Q: What does DFT (PBE) give for the Sn_Bi defect (site 1 of 3) in a sheet of Bi3SbSe3Te3 (1/6 substitution) (remark: doubtful: the moment doesn't fit the electron count, so bands are partly filled on this k-mesh)?
A: The computed widest gap near the Fermi level is 0.444 eV and the computed gap between filled and empty levels is 0.000 eV.

Measurements on Ni0.5Pt0.5 (alloy, Fm-3m) find an ordered moment of 0.28 μB (for Ni, magnetic diffuse neutron scattering).
Task: estimate the vdW-DF-cx result for CuAu-type NiPt.
Answer: density of states within about 0.2 eV of the Fermi level 1.557 states/eV per atom, mean Fermi velocity 3.183 10⁵ m/s, spin polarisation near the Fermi level -49.32 % and largest spin moment on one atom 0.713 μB

Q: What does PET-MAD-S 1.6 (machine-learned potential) give for the (11-20) face of magnesium mercury zinc telluride (Mg2HgZnTe4) in R3m (11.4 Å slab)?
A: The surface energy is 0.3 J/m².

Task: estimate the MACE-MPA-0 (machine-learned potential) result for YScTaNbO8 in P2.
Answer: shear modulus (Hill average) 46.76 GPa, Young's modulus (Hill average) 125.8 GPa, highest zone-centre vibration of the computed cell 783.0 cm⁻¹, Poisson's ratio (Hill average) 0.345, longitudinal speed of sound in a polycrystal 5.806 km/s and transverse speed of sound in a polycrystal 2.823 km/s

Task: estimate the r2SCAN meta-GGA result for the (001) surface of scheelite-type SrMoO4 in I41/a (9.1 Å film).
Answer: electron affinity 3.3 eV

Task: estimate the PET-MAD-S 1.6 (machine-learned potential) result for HfZrW3Ti3Si8 in Pmm2 (remark: doubtful: it relaxed to a cell whose proportions differ from the given one's by over 8%).
Answer: highest zone-centre vibration of the computed cell 420.0 cm⁻¹

Q: What does PBE+D3(BJ) give for Hf2SSe2Te in Cm?
A: The lattice constant a is 14.09 Å, the lattice constant b is 3.719 Å, the lattice constant c is 6.451 Å, the density is 7.447 g/cm³, the mean distance to the nearest neighbour is 2.636 Å and the β of the conventional cell is 117.1 °.

Task: estimate the optB88-vdW result for the (1 0 0) face of t-hafnium(IV) oxide (10.8 Å slab) (remark: doubtful: it includes the strain energy of another functional's geometry).
Answer: surface energy 1.4 J/m²

Q: What does HSE06@PBE give for GaAl4P4As in Cm?
A: The computed smallest direct gap is 2.465 eV.

Task: estimate the DFT (PBE) result for the (0 0 1) face of ordered Sn0.5Si0.5O2 in P2_1 (9.4 Å slab).
Answer: electron affinity 5.7 eV

Q: What does WC give for a (111)-oriented slab of zirconium (around 10 angstroms thick, outermost zirconium swapped out for titanium)?
A: The magnetic moment is 0.5 μB per atom.

Q: What does DFT (PBEsol) give for the (1 1 0) face of AuInSn2 intermetallic in P4/mmm (7.3 Å slab)?
A: The work function is 4.2 eV.

Task: estimate the r2SCAN meta-GGA result for the (11-20) face of ordered Sn0.25Si0.75C in R3m (8.1 Å slab).
Answer: ionization energy 5.1 eV

Q: What does HSE06@PBE give for Cd2HgZnS4 in P3m1?
A: The computed widest gap near the Fermi level is 1.626 eV and the computed gap between filled and empty levels is 1.626 eV.

Q: What does DFT-LDA give for Sr2Br3I in P-6m2?
A: The formation energy is -2.1 eV per atom.

Q: What does DFT (PBEsol) give for Co substituting for Na (5-fold site) in NaBiTeSe in P3m1 (1 in 8) (remark: doubtful)?
A: The computed widest gap near the Fermi level is 0.237 eV.

Task: estimate the PET-OMat-S (machine-learned potential) result for Hf2ZrTi2N5 in Imm2.
Answer: volume 11 Å³ per atom

Task: estimate the DFT (PBE) result for a sheet of MnFeP2Te6.
Answer: computed band gap 0.0 eV

Task: estimate the PBE0@PBE result for the (1 0 0) face of barium lanthanum gallium oxide (BaLaGaO4) in I4mm (9.9 Å slab).
Answer: electron affinity 1.7 eV

Task: estimate the rev-vdW-DF2 result for lead tin oxide (Pb3SnO4) in Pm.
Answer: lattice constant a 5.574 Å, lattice constant b 4.675 Å, lattice constant c 5.913 Å, density 8.702 g/cm³, mean distance to the nearest neighbour 2.217 Å and β of the conventional cell 95.11 °

Task: estimate the DFT (PBE) result for the (001) surface of rock-salt LaTe in Fm-3m (19.5 Å film).
Answer: surface energy 0.4 J/m²

Task: estimate the PBEsol+D3(BJ) result for the Pb_Al defect in indium gallium aluminum oxide (InGa2AlO6) in R3 (1/4 substitution) (remark: doubtful: it includes the strain energy of another functional's geometry).
Answer: substitution energy 6.7 eV

Task: estimate the DFT (PBEsol) result for the (100) surface of SrCdSbF in P4/nmm (4.4 Å film).
Answer: computed band gap 0.4 eV

Q: What does DFT-LDA give for the (10-10) surface of MnNiS2 in R-3m (4.8 Å film)?
A: The surface energy is 0.0 J/m².